First-principles data

According to PBE+D3(BJ), a sheet of TiCrI6 [R3] (3 layers) has a largest local spin magnetic moment μ_spin of 3.074 μ_B.

At the DFT (r2SCAN) level, Al-site Cd in rhombohedral LaYAl₂O₆ [R32] (1 in 8) (remark: doubtful: the cell's symmetry or starting geometry may have kept it from a lower structure) shows a largest local spin magnetic moment μ_spin of 0.119 μ_B.

According to DFT-PBE, rhombohedral InGaCuO₄ [R3m] has a largest local spin magnetic moment μ_spin of 0.625 μ_B.

At the r2SCAN+rVV10 level, ilmenite cobalt titanium trioxide shows a largest local spin magnetic moment μ_spin of 2.530 μ_B. Experimentally, it has an ordered moment of 3.08 μB (ilmenite, for Co, 1.5 K, neutron powder diffraction).

At the AM05 level, a neutral vacancy on the Si sublattice (site 1 of 2) in monoclinic GeSi₂N₄ [P2₁/m] (28-atom cell) shows a largest local spin magnetic moment μ_spin of 0.627 μ_B.

According to rev-vdW-DF2, rhombohedral chromium silicon tritelluride [R3̄] has a largest local spin magnetic moment μ_spin of 3.023 μ_B. Experiment gives it an ordered moment of 2.8 μB (rhombohedral van der Waals layered, single crystal, for Cr, 2 K, isothermal magnetization).

At the DFT (r2SCAN) level, Ca-site Y in anhydrite (anhydrous calcium sulfate) (1 in 8) (remark: doubtful) shows a largest local spin magnetic moment μ_spin of 0.381 μ_B.

According to MS2, orthorhombic vanadium(IV) oxide [Pnma] has a largest local spin magnetic moment μ_spin of 1.090 μ_B.